DFT results

Ni5AlB2 (space group Immm, no. 71) by DFT-r2SCAN -> average Ni Bader charge -0.26 e, average Al Bader charge 1.71 e, average B Bader charge -0.20 e
Be2FeF6 (space group C2/c, no. 15) by r2SCAN+U shifted to the HSE06 gap -> optical absorption edge at 1 μm⁻¹ (direct transitions only) 4.58 eV, calculated offset of the absorption onset above the band gap 0.39 eV, optical absorption edge at 10 μm⁻¹ (direct transitions only) 8.65 eV, α_dir(589 nm) 0.00 per μm, maximum theoretical PV efficiency for a 0.5-micrometer-thick absorber (direct absorption only) 0.0 %
RhIrAl2 (space group P4/mmm, no. 123) by DFT-r2SCAN -> average Rh Bader charge -2.01 e, average Ir Bader charge -2.40 e, average Al Bader charge 2.20 e
MoFe4 (space group I4/m, no. 87) by DFT-r2SCAN -> elastic stiffness constant C16 19.3 GPa
BaC6 (space group P63/mmc, no. 194) by DFT-r2SCAN -> real dielectric function ε_1(633 nm) -5.6, ε″(633 nm) 1.9
Ba6SrPt (space group C2/m) by DFT-r2SCAN -> volumetric mass density 3.86 g/cm3
Na8Bi2Se (space group Immm, no. 71) by r2SCAN+rVV10 -> heat of formation -0.67 eV/atom
LaRh6Ge3As (space group P-6m2, no. 187) by DFT-r2SCAN -> average Bader volume of La 19.7 Å3, average Bader volume of Rh 16.5 Å3, average Bader volume of Ge 14.0 Å3, average Bader volume of As 13.0 Å3
Ca3Ta3WN8 (space group R-3m) by DFT-r2SCAN -> N(E_F) with SOC 0.39 per eV per atom, E_coh (SOC) 6.21 eV/atom
Cs2AgPbF6 (space group Fm-3m) by DFT-r2SCAN -> N(E_F) with SOC 0.16 per eV per atom
NbP2 (space group C2/m, no. 12) by DFT-r2SCAN -> colour parameter L* 74, redness (a*) 0.00, CIE 1976 b* coordinate 1, CIE 1976 a,b chroma 1
RbCrP2SeS6 (space group C2, no. 5) by r2SCAN+rVV10 -> E_hull 1 meV per atom, atomisation energy per atom 3.69 eV/atom, volumetric mass density 2.90 g/cm3
Sr4AuBi2Sb2 (space group C2/m) by r2SCAN+rVV10 -> average Sr Bader charge 1.41 e, average Au Bader charge -0.92 e, average Bi Bader charge -1.01 e, average Sb Bader charge -1.34 e
ZrFe10Si2 (space group Immm) by DFT-r2SCAN -> Zr atomic magnetic moment μ(Zr) -0.57 μ_B, Si atomic magnetic moment μ(Si) -0.10 μ_B
MgZr2Fe (space group P4/mmm) by DFT-r2SCAN -> Mg atomic magnetic moment μ(Mg) -0.04 μ_B, Zr atomic magnetic moment μ(Zr) -0.44 μ_B, Fe atomic magnetic moment μ(Fe) 1.98 μ_B
CaLa2Mg5 (space group I4/mmm, no. 139) by DFT-r2SCAN -> R at λ = 450 nm 57 %, R at λ = 550 nm 65 %, R at λ = 633 nm 63 %, R at λ = 650 nm 63 %
Hf3TiSb2As2 (space group P3m1) by DFT-r2SCAN -> plasma energy 2.29 eV, √⟨v_F²⟩ 3.73 ×10⁵ m/s, ρ_0λ product 38.6 ×10⁻¹⁶ Ω m², plasma frequency along the direction where it is lowest 1.85 eV, largest intraband plasma frequency 2.48 eV, product of resistivity and electron mean free path along the most favourable axis 33.2 ×10⁻¹⁶ Ω m²
LaYCo3 (space group Cmcm, no. 63) by DFT-r2SCAN -> partial DOS of La 5d states at E_F per eV and La atom 0.30, partial DOS of La 4f states at E_F per eV and La atom 0.024, partial DOS of Y 4d states at E_F per eV and Y atom 0.34, partial DOS of Co 3d states at E_F per eV and Co atom 0.33
LiAg3TiSe4 (space group P-43m, no. 215) by r2SCAN+rVV10 -> 4d-projected electron count per Ag site in the occupied bands 9.8, centre of gravity of the occupied Ag 4d states with respect to the top of the valence band -3.94 eV, 3d-projected electron count per Ti site in the occupied bands 2.8, centre of gravity of the occupied Ti 3d states with respect to the top of the valence band -2.41 eV, 4p-projected electron count per Se site in the occupied bands 4.8, centre of gravity of the occupied Se 4p states with respect to the top of the valence band -2.97 eV
C15 LaMg2 (space group Fd-3m) by DFT-r2SCAN -> average volume per atom 28.3 A^3/atom; vs measured: volume = 28.27 Å³/atom (diffraction)
LaAu3Al7 (space group R-3c, no. 167) by DFT-r2SCAN -> elastic stiffness constant C11 181 GPa, elastic stiffness constant C12 73.2 GPa, elastic stiffness constant C13 53.8 GPa, elastic stiffness constant C33 247 GPa, elastic stiffness constant C44 81.4 GPa, elastic stiffness constant C14 -1.9 GPa
Co2Pd2Pt (space group Immm) by DFT-r2SCAN -> imaginary part of the interband dielectric function at 0.5 eV 71, imaginary part of the interband dielectric function at 0.75 eV 55, imaginary part of the interband dielectric function at 1 eV 43, imaginary part of the interband dielectric function at 1.25 eV 42, imaginary part of the interband dielectric function at 1.5 eV 38, imaginary part of the interband dielectric function at 2 eV 23
Y2CoRuGa (space group Imm2, no. 44) by DFT-r2SCAN -> Co–Ru nearest-neighbor distance 2.44 Å, Co–Ga nearest-neighbor distance 2.51 Å, Y–Co nearest-neighbor distance 2.95 Å
Sc3HfIr4 (space group I4/mmm, no. 139) by DFT-r2SCAN -> colour parameter L* 73, redness (a*) 7, CIE 1976 b* coordinate 15, CIE 1976 a,b chroma 17